First-principles data

| compound | space group | case | theory | remark | volume [Å³/atom] | measured |
|---|---|---|---|---|---|---|
| TiAu4 | I4/m, no. 87 | under biaxial strain of +1% in the (001) plane | optPBE-vdW | - | 17.7 | - |
| HfPdAg | I4mm, no. 107 | uniaxial [110] strain of +1% | GGA-PBEsol | - | 17.2 | - |
| Au2Al2C3 | R3m | at 1.5 GPa | PET-OMat-S (machine-learned potential) | - | 13.5 | - |
| Ba4Mg3Li | P4/mmm, no. 123 | - | rMS-RPBEl | - | 43.7 | - |
| FeB4 | Pnnm | +1.5% biaxial strain in the (001) plane | GGA-PBEsol | - | 7.2 | unstrained FeB4 (Pnnm): volume = 7.28 Å³/atom (diffraction) |
| Chevrel-phase Mo3Te4 | - | - | GGA-PBEsol | - | 24.7 | volume = 24.94 Å³/atom (293 K, diffraction) |
| Ni3Ag2IrCu9 | Cm, no. 8 | - | PET-OMat-S (machine-learned potential) | - | 12.7 | - |
| famatinite-type Cu3AsSe4 | - | under biaxial strain of +0.5% in the (110) plane | MACE-MPA-0 (machine-learned potential) | - | 22.4 | - |
| C2Cl4N3P | Cmcm, no. 63 | under biaxial strain of -0.5% in the (001) plane | rVV10 | - | 18.8 | - |
| C10H6Br2N2O4 | P-1, no. 2 | - | r²SCAN+D4 | - | 12.2 | - |
| Cd3Zn3S2Se4 | P3m1 | - | r²SCAN | - | 24.6 | - |
| C24H16 | P2_1, no. 4 | at 4 GPa | r²SCAN+D3(BJ) | - | 7.6 | C24H16 (P21) at ambient pressure: volume = 9.31 Å³/atom (293 K, diffraction) |
| cubic perovskite potassium metaniobate | - | at 4 GPa | HSE | - | 12.4 | KNbO3 (P4mm) at ambient pressure: volume = 12.98 Å³/atom (diffraction) |
| TiCoIrAg | P4_222, no. 93 | - | r²SCAN | doubtful | 14.7 | - |
| CoSn | Pm-3m, no. 221 | - | SevenNet-0 (machine-learned potential) | - | 15.5 | - |
| PbCdSnS3 | P3m1, no. 156 | - | PET-OMAD-S (machine-learned potential) | - | 22.9 | - |
| PtCoNi | P3m1, no. 156 | - | HSE | - | 13.2 | - |
| Ba2Pb4HfO8 | I4/mmm | - | HSE | - | 18.8 | - |
| InGeP | P3m1, no. 156 | under biaxial strain of +1.5% in the (0001) plane | SG4 | - | 25.0 | - |
| Co2CuAl3 | P4/mmm | +1.5% biaxial strain in the (100) plane | AM05 | - | 12.0 | - |
| C12H12S4 | P21/c | at 4 GPa | rVV10 | - | 8.7 | C12H12S4 (P21/c) at ambient pressure: volume = 10.66 Å³/atom (296 K, diffraction) |
| ScRhSi | Pnma, no. 62 | - | r²SCAN | - | 15.9 | - |
| Sr2TiNbO6 | Fm-3m, no. 225 | - | r²SCAN | - | 12.6 | - |
| AgAl3Bi2Se2 | P-4m2, no. 115 | at 3 GPa | PET-OMat-S (machine-learned potential) | - | 27.6 | - |